Calculated properties

formula; symmetry; case; experiment; method; result
Sc5AgSeS7; R3m; -; -; PET-OMat-S (machine-learned potential); volume 22.7 Å³/atom
BaSrTi2O6; P4/mmm; +1.6% (001) biaxial strain; BaSrTi2O6 (alloy, Pm-3m): smallest direct gap = 3.96 eV (film, optical transmittance); DFT (r2SCAN); theoretical smallest direct gap 2.362 eV
NSe; P21/c; -; -; evGW0@r2SCAN; theoretical band gap 2.21 eV
B5NAs2Sb2; R3m; -; -; DFT (r2SCAN); energy of formation 0.38 eV/atom